Computed values

Calculations on orthorhombic Ta₆V₃Fe₃C₂ (Imm2) with DFT-PBE yield a maximum local spin moment of 1.800 Bohr magnetons. Calculations on orthorhombic CsAlCrO₄ (Imm2) with PBE+U yield a maximum local spin moment of 1.900 Bohr magnetons. Calculations on rhombohedral BaCo₂SbAsO₈ (R3) (on the lattice of BaCo2AsPO8) with DFT-r2SCAN yield a maximum local spin moment of 2.652 Bohr magnetons. Calculations on rhombohedral Ba₂LaRuO₆ (R-3) (at 10 GPa) with DFT-PBE yield a maximum local spin moment of 1.971 Bohr magnetons. Experiment gives Ba2LaRuO6 (P-1) at ambient pressure an ordered moment of 1.96 μB (powder, for Ru, neutron diffraction). Calculations on Cu2FeSnS4 (Fmm2) (+2.25% shear strain between [010] and [100]) with DFT-r2SCAN yield a maximum local spin moment of 3.103 Bohr magnetons. With PBE+U, we obtain for monoclinic V₄MnO₁₀ (C2/m) a maximum local spin moment of 4.600 Bohr magnetons. Calculations on orthorhombic Mn₁₉Fe₄C₆ (Imm2) with DFT-PBE yield a maximum local spin moment of 2.570 Bohr magnetons. With DFT-PBE, we obtain for Hf9Cr4P (P63/mmc) a maximum local spin moment of 0.000 Bohr magnetons. Calculations on HfTi2TaO8 (Pmmm) with DFT-PBE yield a maximum local spin moment of 0.258 Bohr magnetons. Calculations on MnSnO3 (R3c) (at 2.5 GPa) with DFT-PBE yield a maximum local spin moment of 4.802 Bohr magnetons. With DFT-PBEsol, we obtain for 2H-barium manganite (P6₃/mmc) (remark: not the ground state) a maximum local spin moment of 2.685 Bohr magnetons and a total energy with respect to the P63cm structure of 2.380 meV atom⁻¹. In the lab, BaMnO3 (P63/mmc) shows an ordered moment of 1.31 μB (for Mn, 1.7 K, neutron powder diffraction). Calculations on trigonal CaMn₂Sb₂ (P-3m1) (-1.6% biaxial strain in the (0001) plane) with DFT-r2SCAN yield a maximum local spin moment of 4.202 Bohr magnetons. In the lab, CaMn2Sb2 (P-3m1) shows an ordered moment of 3.38 μB (for Mn, by neutron diffraction, on a powder, where another study found 2.8 μB). Calculations on orthorhombic manganese silicon nitride (Pna2₁) (+1.2% biaxial strain in the (001) plane) with DFT-r2SCAN yield a maximum local spin moment of 3.791 Bohr magnetons. Calculations on orthorhombic CrVO4 (Cmcm) with DFT-PBE yield a maximum local spin moment of 2.720 Bohr magnetons. Measurements on CrVO4 (Cmcm) find an ordered moment of 2.1 μB (CrVO4 type, for Cr, neutron diffraction). Calculations on trigonal Cs₂In₂Fe₂O₇ (P-31m) with PBE+U yield a maximum local spin moment of 4.300 Bohr magnetons. Calculations on orthorhombic CsTiOSe (Pmm2) (on the lattice of RbTiOSe) with PW91+U yield a maximum local spin moment of 0.831 Bohr magnetons. Calculations on Sr3MgCoO6 (R-3c) (spins ferromagnetic) with DFT-PBEsol yield a maximum local spin moment of 0.771 Bohr magnetons. Calculations on trigonal V₂Sn₂S₇Se (P3m1) (+1% uniaxial strain along [11-20]) with PBE+D3(BJ) yield a maximum local spin moment of 1.102 Bohr magnetons, a strain energy per atom of 0.480 meV atom⁻¹ and a uniaxial stress (+ tensile, − compressive) of 0.883 GPa. With DFT-r2SCAN, we obtain for orthorhombic Ba₄Fe₂In₂O₉ (Fmmm) a maximum local spin moment of 3.470 Bohr magnetons. With DFT-HSE06, we obtain for orthorhombic SrY₂CoO₅ (Immm) (spins alternating (001) planes) a maximum local spin moment of 2.439 Bohr magnetons. With PW91, we obtain for BaCaMn2O6 (P4/mmm) (+1.5% biaxial strain in the (001) plane) (remark: not the ground state) a maximum local spin moment of 2.643 Bohr magnetons. Calculations on orthorhombic Fe₅GeSi₂ (Pbam) with DFT-PBE yield a maximum local spin moment of 1.820 Bohr magnetons. Calculations on tetragonal ordered MnS₀.₅Se₀.₅ (P4mm) (+1.5% biaxial strain in the (001) plane) with PBE+rVV10L yield a maximum local spin moment of 3.693 Bohr magnetons. With DFT-PBE, we obtain for monoclinic gadolinium oxide (C2/m) a maximum local spin moment of 6.772 Bohr magnetons.